First-principles data

Crystal	Space group	System	Method	Result	lab value
hexagonal indium nitride	-	-	SevenNet-0 (machine-learned potential)	G_Hill 47.87 GPa; E_VRH 126.0 GPa; elastic stiffness c11 186.5 GPa; elastic stiffness c12 91.40 GPa; elastic stiffness c13 70.93 GPa; elastic stiffness c33 186.2 GPa	C12 104 GPa (298 K); InN (P63mc): C11 225 GPa (film, grazing-incidence inelastic x-ray scattering), C13 108 GPa (film, grazing-incidence inelastic x-ray scattering), C33 265 GPa (film, grazing-incidence inelastic x-ray scattering)
PdCo3	R-3m	-	DFT-PBEsol	density of states within about 0.2 eV of the Fermi energy 1.121 states/eV per atom; ⟨vF⟩ 2.944 10⁵ m/s; degree of spin polarisation around EF -71.15 %; highest spin magnetic moment among all atomic sites 1.751 Bohr magnetons	-
Ge3Si	P-4m2	applied [100]–[001] shear of +1.5%	GFN1-xTB (tight binding)	strain energy Es 0.732 meV atom⁻¹; τ 0.661 GPa	-
cubic strontium stannate	-	-	DFT-PBE	formation energy per atom -2.17 eV per atom	-
Sc2YAlN4	Pmmm	external pressure of 5 GPa	SCAN	calculated minimum vertical band gap 0.687 eV	-
MgCd3O4	P3m1	-	DFT-r2SCAN	average volume per atom 15.2 Å³/atom	-
CoNiCuAl3	Amm2	-	DFT-r2SCAN	density of states within about 0.2 eV of the Fermi energy 0.404 states/eV per atom	-
PbGe5C2	P3m1	-	GFN1-xTB (tight binding)	bulk elastic modulus 57 GPa	-
CdMg4SSe4	Imm2	-	PET-OMat-S (machine-learned potential)	average volume per atom 26.8 Å³/atom	-
HfN (hafnium nitride)	P63/mmc	-	DFT-PBEsol	density of states within about 0.2 eV of the Fermi energy 0.373 states/eV per atom	-
Ag2CuSn	Pm	+1.2% strain applied along the [010] axis	DFT-PBE	maximum first-shell Ag–neighbour separation r_max 3.148 Å; average transverse strain -0.496 %	-
Li4NbO4	I4/m	-	DFT-PBE	average volume per atom 10.9 Å³/atom	-
Zr3HfO8	R-3m	external pressure of 5 GPa	DFT-PBEsol	(V − V0)/V0 -1.838 %	-
Ni2PI	P3m1	-	revTPSS	density of states within about 0.2 eV of the Fermi energy 0.981 states/eV per atom; ⟨vF⟩ 2.570 10⁵ m/s	-
Co4NiGe	P-6m2	-	DFT-PBEsol	a-axis length 3.957 Å; c lattice constant 4.854 Å; density 9.258 g/cc; avg. NN distance rNN 2.299 Å	-
ZrTaCSi	R3m	-	SevenNet-l3i5 (machine-learned potential)	average volume per atom 15.1 Å³/atom	-